DFT results

ScMgNO in P4/mmm was studied in HSE06 hybrid DFT, where its calculated direct band gap equals 1.979 eV.
Sn2TiSe6 in C2/m was studied in HSE06 hybrid DFT, where its calculated direct band gap equals 0.907 eV.
Within r2SCAN meta-GGA, pyrochlore Ta2Cd2O7 (remark: without LO-TO splitting) is found to have a highest phonon wavenumber at q = 0 (without LO–TO splitting) of 922 cm⁻¹.
Within DFT (PBEsol), SrZnAs in C2/m (on the lattice of SrZnP) is found to have a lowest optical phonon frequency at Γ (imaginary shown as negative) of 98.80 cm⁻¹.
Y2InCu3O6 in C2/m was studied in DFT-LDA (remark: doubtful), where its harmonic mean of the directional hole effective masses equals 3.334 m0.
Within DFT-LDA, Y2Au2SO3 in Pm (remark: doubtful: it includes the strain energy of another functional's geometry) is found to have a formation energy of -2.13 eV per atom.
Al2In2NP3 in Amm2 was studied in mBJ (remark: doubtful: the gap is so narrow that the bands may be crossed or inverted), where its calculated Eg equals 0.14 eV.
ordered BeS0.2Te0.8 in R3m ((10-10) in-plane biaxial strain of +1%) was studied in SevenNet-l3i5 (machine-learned potential), where its lowest optical phonon frequency at Γ (imaginary shown as negative) equals 43.27 cm⁻¹.
B2 NiMn in Pm-3m (+4.5% uniaxial strain along [111], other dimensions held) was studied in r2SCAN meta-GGA, where its net magnetization equals 2.44 Bohr magnetons per atom.
MnHfH6 in R-3m was studied in WC, where its DOS within ~0.2 eV of EF equals 0.281 states/eV per atom, its electron spin polarization in an energy window around EF equals -96.63 % and its maximum local spin moment equals 1.109 μ_B.
Within r2SCAN meta-GGA, Au3In in Pm-3m (remark: without LO-TO splitting) is found to have a highest phonon wavenumber at q = 0 (without LO–TO splitting) of 130 cm⁻¹.
Ca3SiO in Imma (-2% biaxial strain in the (001) plane) was studied in HSE06 hybrid DFT, where its unit-cell parameter a equals 6.512 Å, its b equals 9.212 Å, its cell parameter along the c axis equals 6.735 Å, its density ρ equals 2.701 g cm⁻³, its average nearest-neighbour interatomic distance equals 2.482 Å and its shortest Ca–neighbor distance in the first coordination shell equals 2.319 Å. In experiments on Ca3SiO (Imma), a = 6.668, b = 9.43, c = 6.668 Å (single crystal, 295 K, single-crystal XRD, on the paper's own axes).